Simulation summary

Calculations on monoclinic Rh<sub>4</sub>GeAs<sub>3</sub> in No. 6 with r2SCAN yield a volume of 15.4 Å3/atom.
Calculations on hexagonal Ti<sub>2</sub>Cu<sub>2</sub>P<sub>3</sub> in No. 194 with r2SCAN yield a volume of 14.7 Å3/atom.
With r2SCAN, we obtain for trigonal BaSr<sub>2</sub>As<sub>2</sub> in No. 164 a volume of 36.5 Å3/atom.
With r2SCAN, we obtain for NaBC6 in P-6 a volume of 11.2 Å3/atom.
With r2SCAN, we obtain for ScAl7O12 in R3 a volume of 8.9 Å3/atom.
Calculations on monoclinic Ge<sub>7</sub>As<sub>5</sub> in No. 12 with r2SCAN yield a volume of 31.1 Å3/atom.
Calculations on triclinic Zn<sub>7</sub>Ge(SH)<sub>12</sub>Cl<sub>2</sub>F<sub>2</sub> in No. 1 with r2SCAN yield a volume of 18.4 Å3/atom.
As measured, Bi2WO6 (Pca21) has a volume of 13.55 Å³/atom (diffraction). With r2SCAN, we obtain for orthorhombic Bi<sub>2</sub>WO<sub>6</sub> in No. 41 a volume of 13.9 Å3/atom.
With r2SCAN, we obtain for hexagonal La<sub>5</sub>Nd<sub>2</sub>O<sub>10</sub> in No. 194 a volume of 16.4 Å3/atom.
Calculations on CdAl4As2S4 in C222 with r2SCAN+rVV10 yield a volume of 22.5 Å3/atom.
With r2SCAN, we obtain for orthorhombic ordered In<sub>0.25</sub>Al<sub>0.75</sub>Sb<sub>0.75</sub>As<sub>0.25</sub> in No. 26 a volume of 28.9 Å3/atom.
With HSE06+D3, we obtain for orthorhombic Rb<sub>3</sub>Mg<sub>2</sub>ZnAs<sub>3</sub> in No. 67 a volume of 25.8 Å3/atom.